Calculated properties

In the lab, Cd12Ge17B8O58 (P-4) shows a volume of 11.02 Å³/atom (293 K, diffraction). Within revTPSS, Cd₁₂Ge₁₇B₈O₅₈ in P4̄ is found to have a volume of 11.3 Å³ per atom.